| compound | symmetry | system | method | remark | result | expt. |
|---|---|---|---|---|---|---|
| B2BaO6Zr | R-3c | - | HSE06 | - | lattice thermal conductivity along a at 300 K by the Boltzmann equation in HSE06 2.46 W/(m K); lattice thermal conductivity along b at 300 K by the Boltzmann equation in HSE06 2.46 W/(m K); lattice thermal conductivity along c at 300 K by the Boltzmann equation in HSE06 1.84 W/(m K); free path beyond which half of the heat is carried at 300 K by the Boltzmann equation in HSE06 7.2 nm; mean lattice thermal conductivity with one isotope of each element at 300 K by the Boltzmann equation in HSE06 2.29 W/(m K); share of the heat-carrying phonons' scattering that is by four-phonon collisions at 300 K by the Boltzmann equation in HSE06 26.0 % | - |
| orthorhombic perovskite GaNdO3 | - | - | HSE06 | 4f levels left out | calculated least direct gap 5.63 eV; calculated band gap with spin-orbit coupling 5.55 eV | smallest direct gap = 6.29 eV (generalized ellipsometry), band gap = 3.8 eV (single crystal) |
| CuInMg2Se4 | Cm | - | HSE06 | - | calculated least direct gap 1.00 eV | - |
| Ag2CdSSnTe3 | Cm | - | HSE06 | - | calculated least direct gap 0.61 eV | - |
| Al8SiO14 | Pmc21 | (011) surface | r2SCAN | may be polar | surface energy 1.28 J/m² | - |
| Mg3O4Zn | Pm-3m | - | MPB, on r2SCAN with the gap of HSE06 | - | shortest wavelength at which a waveguide's dispersion is anomalous 610 nm | - |
| A15 AuTa3 | - | - | r2SCAN | the magnetic order is undecided | largest atomic moment 0.07 μB; magnetisation 0.07 T; size of the spin polarisation at Fermi level 2 %; lead of parallel spins over the best other order 1 meV per magnetic atom | - |
| Au2GeNiO4 | P2/m | - | Boltzmann equation in r2SCAN+U | - | share of the lattice thermal conductivity that is tunnelling between modes at 300 K by the Boltzmann equation in r2SCAN+U 0.97 %; mean width of the phonons, as a share of their frequency, at 300 K by the Boltzmann equation in r2SCAN+U 1.10 % | - |
| Li8PbO6 | R-3 | - | harmonic phonons in HSE06 (as a correction to r2SCAN's) | - | root-mean-square displacement of Li along one axis at 298 K by HSE06 0.114 Å; mean frequency of Li's vibrations by HSE06 425 cm⁻¹ | - |
| urea (CH4ON2) | - | - | r2SCAN+rVV10 | - | density 1.43 g/cm³; energy above competing phases 2 meV/atom; cohesive energy 4.26 eV/atom | - |
| Ag2GeMgTe4 | I-42m | - | r2SCAN | - | electronic permittivity by r2SCAN 10.30 | - |
| HoLiSe2 | R-3m | - | r2SCAN | - | formation energy -1.96 eV per atom | - |
| Sr2YSbO6 | P21/c | (10-1) surface | r2SCAN | - | surface energy 1.36 J/m² | - |
| Zr5Te6 | P-3m1 | (20-21) surface | r2SCAN | - | surface energy 0.73 J/m² | - |
| AsPSiZn | Cc | (010) face | r2SCAN | - | ionization potential 5.58 eV | - |
| Cu3O4Sr | Pm-3n | - | r2SCAN+U | - | calculated least direct gap 1.13 eV | - |